1. La2Au4AgAl [R-3m, rhombohedral]: MACE-MPA-0 (machine-learned potential) average volume per atom 22.9 Å³/atom
2. lead scandium tantalum oxide (Pb2ScTaO6) [Pmm2, orthorhombic]: DFT (PBE) average volume per atom 14.2 Å³/atom
3. InGaAl2O6 [R3, rhombohedral], at 5 GPa: WC average volume per atom 9.7 Å³/atom
4. Mn6PtNi5 [P2/m, monoclinic], biaxially strained by -2.4% in the (010) plane: DFT (PBE) average volume per atom 12.9 Å³/atom
5. CaMg2Sb2 [P-3m1, trigonal], biaxially strained by +2.4% in the (10-10) plane: PET-MAD-S 1.6 (machine-learned potential) average volume per atom 29.4 Å³/atom [observed: unstrained CaMg2Sb2 (P-3m1): volume = 28.51 Å³/atom (diffraction)]
6. L10 NiFe [P4/mmm, tetragonal]: DFT-LDA average volume per atom 10.3 Å³/atom [observed: volume = 11.49 Å³/atom (diffraction)]
7. PbHgSeTe [R3m, rhombohedral]: DFT (PBEsol) average volume per atom 37.1 Å³/atom
8. GeSiS4 [I-4]: SevenNet-l3i5 (machine-learned potential) average volume per atom 24.3 Å³/atom
9. Ba2ZrTiO6 [Pmm2, orthorhombic], biaxially strained by +3% in the (001) plane: rigid-ion Morse (force field) (remark: doubtful) average volume per atom 14.4 Å³/atom
10. HfW2TiO8 [Pmmm]: PET-OMat-S (machine-learned potential) (remark: doubtful: it relaxed to a cell whose proportions differ from the given one's by over 8%) average volume per atom 12.1 Å³/atom
11. GeSiO4 [Cmmm], -1% uniaxial strain along [100]: rigid-ion Morse (force field) average volume per atom 8.8 Å³/atom
12. Ta2NbN3 [Cm, monoclinic], biaxially strained by -0.8% in the (001) plane: DFT (PBE) average volume per atom 10.8 Å³/atom